| Formula | Space group | Case | Functional | Remark | Result | experiment |
|---|---|---|---|---|---|---|
| In₂Ga₅P₆Sb | R3m | - | DFT-LDA | doubtful: it includes the strain energy of another functional's geometry | formation energy -0.28 eV per atom | - |
| NaLi2YAs2 | P-3m1 | - | MACE-MPA-0 (machine-learned potential) | - | volume 19.3 Å³ per atom | - |
| zinc tin phosphide (ZnSnP₂) | P-4m2 | 8 GPa | PET-OMat-S (machine-learned potential) | - | volume 21.0 Å³ per atom | - |
| Sn₂ZrF₈ | C2/m | (001)-plane biaxial strain: +2.4%, cell clamped out of plane | rVV10 | - | mean distance to the nearest neighbour 2.103 Å; shortest distance from Sn to its first shell of neighbours 2.205 Å; longest distance from Sn to its first shell of neighbours 2.495 Å | - |
| Ti2W | I4/mmm | - | MACE-MPA-0 (machine-learned potential) | - | lowest optical phonon at the zone centre (negative if imaginary) 148.6 cm⁻¹ | - |
| ZrRu6Si4 | P-6m2 | - | r2SCAN meta-GGA | - | density 8.651 g/cm³; mean distance to the nearest neighbour 2.446 Å; lattice constant a 6.911 Å; lattice constant c 3.759 Å; mean distance from the Ru site to its first shell of neighbours 2.585 Å | - |
| gadolinium vanadate (GdVO₄) | P4/nbm | -3% [110] uniaxial strain | HSE06 hybrid DFT | - | volume 11.9 Å³ per atom | unstrained GdVO4 (I41/amd): volume 13.63 Å³/atom (diffraction) |
| HfTi₂Fe₆Sn₃ | Immm | - | DFT-LDA | - | density of states within about 0.4 eV of the Fermi level 0.580 states/eV per atom | - |
| NiAuIn₂ | R3m | - | OFR2 | - | density of states within about 0.2 eV of the Fermi level 0.505 states/eV per atom; mean Fermi velocity 6.067 10⁵ m/s | - |
| SrCu₂Te₂ | I4/mmm | +2.4% strain along the [100] axis, no transverse cell relaxation | HSE12s+SOC | - | lowest optical phonon at the zone centre (negative if imaginary) 45.98 cm⁻¹ | - |
| magnesium sulfide (MgS) | P4₂/mnm | using the MgSe cell parameters | evGW0@r2SCAN | - | calculated band gap 4.81 eV | - |
| Sr₄Sb₂O | I4mm | - | r2SCAN meta-GGA | - | lowest optical phonon at the zone centre (negative if imaginary) 56.41 cm⁻¹; mean electronic relative permittivity 7.155; long-wavelength refractive index (mean over directions) 2.675 | - |